Formula	Space group	Case	Method	Remark	Result	experiment
WAg5	R32	-	LDA	-	density of states N(E) averaged over approximately E_F ± 0.2 eV 0.962 states/eV per atom	-
InAlSb2	P-4m2, no. 115	-	HSE06	-	computed bandgap energy 1.15 eV	-
Sc6O	P-31m	-4.5% uniaxial strain along [0001], other dimensions held	HSE06	-	density of states N(E) averaged over approximately E_F ± 0.2 eV 1.029 states/eV per atom; strain-induced change in total energy 19.96 meV atom⁻¹; longitudinal stress in uniaxial tension (+) or compression (−) -6.767 GPa	-
LaYO3	P-3m1	at 7.5 GPa	PBEsol	-	lowest optical phonon frequency at Γ (imaginary shown as negative) 84.95 cm⁻¹; Tr(κ_L)/3 at 300 K 6.422 W m-1 K-1; κ_L (⊥ c, 300 K) 6.256 W m-1 K-1; c-axis lattice thermal conductivity at 300 K 6.755 W m-1 K-1; isotropic average of the lattice thermal conductivity tensor at 300 K in the absence of isotopic disorder 6.424 W m-1 K-1	-
KSeO2Cl	P21/m	-	PBEsol	-	V/N 22.6 Å3/atom	-
Mg4NiRh	Cmmm, no. 65	-	r2SCAN-L	-	E_f -0.27 eV atom⁻¹	-
Fe2CoSn3	Cmmm, no. 65	-	LDA	-	V/N 16.3 Å3/atom	-
RuIrNiAl3	P3m1, no. 156	-	HSE12s	-	computed bandgap energy 0.00 eV	-
CaMg3Ge8	R-3m	-	HISS	-	computed bandgap energy 0.00 eV	-
Zr6C3N2	C2/m, no. 12	-	r2SCAN+SOC	-	V/N 13.9 Å3/atom	-
Mg3SnO	Pm-3m, no. 221	-	TPSS	-	V/N 16.8 Å3/atom	-
Y2InSc3O6	C2/m, no. 12	-	AM05	doubtful: it includes the strain energy of another functional's geometry	mixing energy relative to YScO2 and InScO2 in the R-3m structure 25.40 meV atom⁻¹	-
AgCuZnSiTe3Se	P1, no. 1	-	LDA	-	harmonic mean of the directional hole effective masses 0.166 m_e; mixing energy relative to AgCuZnSiSe4 and AgCuZnSiTe4 in the I-4 structure 10.12 meV atom⁻¹	-
AgInTe2 (silver indium telluride)	R3m, no. 160	-	LDA	-	V/N 31.7 Å3/atom	AgInTe2 (I-42d): volume 33.02 Å³/atom (diffraction)
chalcopyrite silver aluminium sulfide	-	+2.4% equibiaxial strain in (001), other strain components zero	GLLB-SC	-	computed bandgap energy 3.58 eV	unstrained AgAlS2 (I-42d): band gap 3.13 eV (single crystal, room-temperature gap)
Ti4AlAg3	I4/mmm, no. 139	-	EAM (force field)	-	Hill-averaged shear modulus G_H 26.38 GPa; Young's modulus (Voigt–Reuss–Hill average) 72.83 GPa; highest Gamma-point phonon wavenumber of the calculated cell 272.2 cm⁻¹; mixing energy relative to TiAl and TiAg in the P4/mmm structure -9.058 meV atom⁻¹; ν_VRH 0.381; longitudinal sound velocity v_l (polycrystalline) 4.643 km/s	-